Simulation summary

## (010) In$_2$TiF$_6$ surface (#12), 11.3 Å thin film
HSEsol results
calculated band-gap energy: 2.28 eV

## Hf$_3$ZrBi$_2$As$_2$ (#156), substitutional P on the As site (next to 6 Hf), sublattice concentration 1/8
r²SCAN results
a-axis length: 3.935 Å
lattice constant c: 13.40 Å
mean dopant-site bond length (CN = 6): 2.545 Å
ΔV/V (per-atom volumes): -0.599 %

## Cd$_3$ZnTe$_4$ (#6), neutral Te vacancy (site 3 of 4), 32 atoms/cell
r2SCAN+D4 results
calculated widest DOS gap near the Fermi level E$_F$: 1.573 eV
calculated energy gap between occupied and unoccupied states: 1.573 eV

## (100) Cd$_2$ZnSeTe$_2$ surface (#36), 19.8 Å thin film
sX-LDA results
EA: 4.23 eV

## monazite-type LaAsO4 (P21/c), Ge substituting for As, 1 in 4
HSE06 results
a-axis length: 6.850 Å
lattice constant b: 7.207 Å
lattice constant c: 8.543 Å
mean dopant-site bond length (CN = 4): 1.757 Å
ΔV/V (per-atom volumes): 1.320 %

## trigonal GST-147
rVV10 results
calculated energy gap between occupied and unoccupied states: 0.147 eV

## Ni$_4$CuAl$_3$ (#123)
HSE06 results
mean density of states in a window of roughly ±0.4 eV centred on E$_F$: 0.323 states/eV per atom

## AlSCl (#156), 2D sheet, 1 layer thick
rev-vdW-DF2 results
remark: doubtful
EA: 4.35 eV

## FeNi$_5$P (#123), neutral Ni vacancy (11-fold site), 28 atoms/cell
GGA-PBEsol results
average outward displacement of the defect's nearest neighbors: -0.024 Å
max. displacement of host atoms: 0.050 Å

## (10$\bar{1}$0) Sc$_3$Cu$_3$SiGe$_2$ surface (#189), 22.2 Å thin film
r²SCAN results
mean nearest-neighbour (NN) spacing: 2.574 Å
extent of the slab's atomic coordinates along the surface normal: 21.34 Å
shortest interatomic distance: 2.439 Å

## gallium tantalate (GaTaO$_4$) (#30), neutral Ga vacancy, 24 atoms/cell
r²SCAN results
average outward displacement of the defect's nearest neighbors: 0.115 Å
max. displacement of host atoms: 0.271 Å

## MgLa$_2$Cu$_2$ (#127)
r²SCAN results
a-axis length: 7.974 Å
lattice constant c: 3.872 Å
observed: a = 7.919 Å (Mo2FeB2 type)

## (110) ScTiCo$_2$ surface (#123), 4.2 Å thin film
PBEsol+SOC results
work function Φ: 3.71 eV

## TaV2Si6 (C222)
BEEF-vdW results
mean density of states in a window of roughly ±0.4 eV centred on E$_F$: 0.407 states/eV per atom

## (110) TiNi$_4$Al$_5$ surface (#123), 4.0 Å thin film
r²SCAN results
work function Φ: 4.62 eV

## YTaN$_2$O (#62)
optPBE-vdW results
calculated minimum direct energy gap: 1.156 eV
observed: YTaN2O (alloy, Pnma): band gap 2.1 eV (diffuse reflectance)